DFT results

When BaMn2F6 in P-31m (on the lattice of PbMn2F6) is calculated with PBEsol+U, the net magnetization is 1.1 μB per atom.
We ran LAK on Sr4PbS5 in I4/mmm (remark: doubtful: it includes the strain energy of another functional's geometry) and found that its heat of formation is -2.2 eV atom⁻¹.
When Cd2SeTe in P-4m2 (+2% uniaxial strain along [100]) is calculated with PBEsol, the calculated band-gap energy is 0.4 eV.
When Hf4Ni3Zn in P4/mmm is calculated with SevenNet-l3i5 (machine-learned potential), the elastic constant C44 is 27.76 GPa, the isotropic Poisson ratio (VRH) is 0.407, the longitudinal acoustic velocity (polycrystalline average) is 3.862 km/s, the shear sound speed (polycrystalline) is 1.530 km/s and the elastic Debye temperature θD is 202.5 K.
When IrHgTe₄ in P2/m, monoclinic is calculated with HSE06 (remark: doubtful: it includes the strain energy of another functional's geometry), the heat of formation is -0.2 eV atom⁻¹.
When brownmillerite Ba₂In₂O₅ (under uniaxial strain of -2% in the [010] direction) is calculated with DSH, the calculated band-gap energy is 3.1 eV. Experiment gives Ba2In2O5 (Ima2) an optical gap of 2.94 eV (at an unstated temperature, by diffuse reflectance spectroscopy, on a polycrystal).
We ran PBEsol on MgCd₄S₃Te₂ in R3m, rhombohedral (+3% strain along the [0001] axis, no transverse cell relaxation) and found that its E(ε) − E(0) is 5.785 meV per atom and its uniaxial stress (+ tensile, − compressive) is 2.376 GPa.
When MnNi₅ in Imm2, orthorhombic (keeping the MnPd₅ lattice) is calculated with HSE06, the net magnetization is 0.8 μB per atom.
When In₂CuMnS₄ in Pmm2, orthorhombic is calculated with PBEsol, the cell volume per atom is 22 Å³/atom.
When LaYCo₂CSi₂ in Cm, monoclinic is calculated with HSE12, the calculated band-gap energy is 0.0 eV.
When SrS₃ in Aea2, orthorhombic ((001)-plane biaxial strain: +2.4%) is calculated with PBEsol (remark: doubtful: two programs disagree under PBEsol), the effective mass of electrons is 0.69 m_0.
We ran HSE06 on Mg₂Ge in P4/nmm, tetragonal and found that its calculated band-gap energy is 0.0 eV. In experiments on Mg2Ge (antifluorite, Fm-3m), the band gap is 0.54 eV (298 K).
We ran rVV10+SOC on WIr₂Co in Amm2, orthorhombic and found that its net magnetization is 0.2 μB per atom.
When Cs₃NbO₄ in Imm2, orthorhombic is calculated with PBEsol, the calculated band-gap energy is 3.5 eV.
When Ti₃PbO in Pm-3m, cubic is calculated with SevenNet-0 (machine-learned potential) (remark: without LO-TO splitting), the highest Γ-point phonon frequency is 370 cm-1.
We ran OFR2 on Ti3Ru2Ir in I4/mmm (I4/mmm order with 67% unlike pairs) and found that its mean density of states in a window of roughly ±0.4 eV centred on EF is 0.940 states/eV per atom.
We ran HSE06 on NbHfPt₂Se₈ in C2/m, monoclinic and found that its mean density of states in a window of roughly ±0.4 eV centred on EF is 0.204 states/eV per atom.
We ran r2SCAN on Ta2Mo2CN3 in P3m1 (+1% uniaxial strain along [0001]) and found that its cell volume per atom is 11 Å³/atom.
When TiW₂CrCo₈ in P3m1, trigonal is calculated with MACE-MPA-0 (machine-learned potential), the cell volume per atom is 12 Å³/atom.
We ran HSE06+BSE on C₃H₉ClPb in P2₁/m, monoclinic (at 4 GPa) and found that its refractive index at 589 nm including excitonic effects is 2.026.
We ran PBEsol on In₂Ga₃Al₃As₈ in P3m1, trigonal and found that its cell volume per atom is 24 Å³/atom.
When Pd₃S in Cmcm, orthorhombic ((010)-plane biaxial strain: +1%) is calculated with MACE-MPA-0 (machine-learned potential), the E(ε) − E(0) is 1.322 meV per atom and the average in-plane stress (tensile positive) is 1.297 GPa.
We ran OFR2 on Sc₄CSb₂ in I4/mmm, tetragonal and found that its mean density of states in a window of roughly ±0.2 eV centred on EF is 0.913 states/eV per atom.
We ran SCAN on ordered PtSi₀.₂₅Ge₀.₇₅ in R3m, rhombohedral (keeping the Sn₄SiGe₃ lattice) (remark: doubtful: a control may not isolate what it is meant to, or may not be quite as described) and found that its mean density of states in a window of roughly ±0.2 eV centred on EF is 0.273 states/eV per atom.
We ran PET-OMat-S+D3(BJ) (machine-learned potential) on MgHg₃TeSe₃ in Cm, monoclinic and found that its heat of formation is -0.4 eV atom⁻¹.
When Hf₄MnRh₃ in P4/mmm, tetragonal (under uniaxial strain of +0.8% in the [110] direction) is calculated with r2SCAN, the a is 3.263 Å, the cell parameter along the c axis is 12.64 Å, the crystallographic density Dx is 13.29 g cm⁻³, the ⟨dNN⟩ is 2.761 Å, the shortest bond length from Hf to its first coordination sphere is 2.742 Å and the longest Hf bond length in the first coordination shell is 3.263 Å.
When TiNi2 in Fd-3m is calculated with EAM (force field), the longitudinal acoustic velocity (polycrystalline average) is 5.726 km/s, the shear sound speed (polycrystalline) is 3.072 km/s and the elastic Debye temperature θD is 436.0 K.
When SrMnZnP in P4/nmm, tetragonal is calculated with r2SCAN, the mean density of states in a window of roughly ±0.2 eV centred on EF is 0.561 states/eV per atom, the electron spin polarization in an energy window around EF is -22.91 % and the maximum local spin moment is 2.206 μB.
We ran r2SCAN on K2ZnCl2Br2 in I4/mmm and found that its heat of formation is -1.8 eV atom⁻¹.
We ran HSE03 on BaGe₄O₉ in P321, trigonal ((11-20)-plane biaxial strain: +1.6%) and found that its calculated band-gap energy is 4.8 eV.
We ran HSE06 on GeSi5 in P2/c (+1% biaxial strain in the (001) plane) and found that its calculated band-gap energy is 0.9 eV.
When ordered In₀.₈Ga₀.₂Sb in R-3m, rhombohedral is calculated with PBEsol, the cell volume per atom is 27 Å³/atom.